First-principles data

As measured, BN (hexagonal (layered), P63/mmc) has a smallest direct gap of 6.42 eV (film, 300 K, photocurrent excitation spectroscopy). Calculations on BN(1 1 0) in F-43m (6.4 Å thick) with DFT-PBE yield a theoretical smallest direct gap of 2.575 eV.

With HSE06@PBE, we obtain for the (100) surface of MgHgZnTe3 in Imm2 (6.7 Å film) a theoretical smallest direct gap of 2.026 eV.

When ZrO2 (tetragonal, P42/nmc) is measured, the smallest direct gap is 5.87 eV (film, nanostructure, 5 nm layers in Al2O3 nanolaminate, Al2O3 absorption subtracted, optical transmission and reflection). With HSE06@PBE, we obtain for the (100) surface of ZrO2 in P42/nmc (7.2 Å film) a theoretical smallest direct gap of 5.396 eV.

Measurements on bulk InN (wurtzite, P63mc) find a band gap of 0.7 eV (298 K, approximate). With DFT-HSE06, we obtain for wurtzite InN(10-10) (6.2 Å thick) a theoretical smallest direct gap of 1.341 eV.

With HSE06@PBE, we obtain for ZnSiN2(11-20) in R-3m (8.5 Å thick) a theoretical smallest direct gap of 2.476 eV.

When bulk SnS2 (CdI2 type, P-3m1) is measured, the smallest direct gap is 2.88 eV (single crystal, forbidden direct transitions, optical absorption). Calculations on a sheet of 4H-SnS2 in P63mc (3 layers) with PBEsol+D3(BJ) yield a theoretical smallest direct gap of 1.351 eV.

Experimentally, WMoS2Se2 (alloy, P63/mmc) has an optical gap of 1.74 eV (nanostructure, UV-Vis absorbance). With HSE06@PBE, we obtain for a sheet of WMoS2Se2 in Cm (1 layer) a theoretical smallest direct gap of 2.259 eV.

Experimentally, bulk RbBr (rocksalt, Fm-3m) has a band gap of 7.4 eV. Calculations on rock-salt RbBr(1 1 0) (19.4 Å thick) with PBE+D3 yield a theoretical smallest direct gap of 3.833 eV.

In experiments on bulk AlN (P63mc), the band gap is 6.1 eV (direct). With rVV10, we obtain for wurtzite AlN(10-10) (8.1 Å thick) a theoretical smallest direct gap of 2.542 eV.

Calculations on Al2PAs(11-20) in R3m (5.9 Å thick) with rSCAN yield a theoretical smallest direct gap of 0.511 eV.

Calculations on SnSi5(11-20) in P3m1 (4.0 Å film with H-terminated surfaces) with DFT-r2SCAN yield a theoretical smallest direct gap of 2.312 eV.

Calculations on a sheet of BiSbSeTe2 in R3m (2 layers thick) with DFT (LDA) yield a theoretical smallest direct gap of 0.467 eV.

Experiment gives Sc2O3 (Ia-3) a band gap of 6.0 eV (approximate). Calculations on Sc2O3 in P-3m1 with DFT-PBEsol yield a theoretical smallest direct gap of 3.914 eV.

Calculations on the (11-20) surface of CdHg2SeTe2 in P3m1 (9.2 Å film) with DFT-HSE06 yield a theoretical smallest direct gap of 1.539 eV.

With DFT-PBE, we obtain for a (001) film of SnGeO4 (~8 Å slab cut parallel to {101} of the tetragonal parent structure, with S occupying the outermost O sites) a theoretical smallest direct gap of 0.848 eV.

With DFT-PBE, we obtain for B2NP(11-20) in R3m (7.2 Å thick) a theoretical smallest direct gap of 0.799 eV.

With DFT-PBEsol, we obtain for AlB3N3P(0 1 0) in Cm (4.2 Å thick) a theoretical smallest direct gap of 0.678 eV.

Calculations on Cd3Zn2S5(0 1 0) in Cm (4.0 Å thick) with DFT-PBE yield a theoretical smallest direct gap of 2.291 eV.

Calculations on the (100) surface of LiBeP in P4/nmm (5.4 Å film) with HSE06@PBE yield a theoretical smallest direct gap of 1.597 eV.

When bulk SiO2 (P42/mnm) is measured, the optical gap is 8.75 eV (single crystal, 290 K, optical absorption threshold). Calculations on the (0001) surface of α-quartz SiO2 in P3121 (5.4 Å film) with DFT-r2SCAN yield a theoretical smallest direct gap of 4.247 eV.

When bulk AlH3 (R-3c) is measured, the optical gap is 3.72 eV (powder, UV-vis diffuse reflectance absorption edge). Calculations on AlH3(11-20) in R-3c (9.0 Å thick) with HSE06@PBE yield a theoretical smallest direct gap of 3.373 eV.

With DFT-r2SCAN, we obtain for the (111) surface of vacancy-ordered double perovskite Cs2TeCl6 in Fm-3m (6.2 Å film) a theoretical smallest direct gap of 3.303 eV.

As measured, GaTe (P63/mmc) has a smallest direct gap of 1.45 eV (film, optical transmission). Calculations on a sheet of hexagonal GaTe in P63/mmc (3 layers) with DFT-r2SCAN yield a theoretical smallest direct gap of 1.584 eV.

With PBE0@PBE, we obtain for YTeF in P4/nmm a theoretical smallest direct gap of 1.920 eV.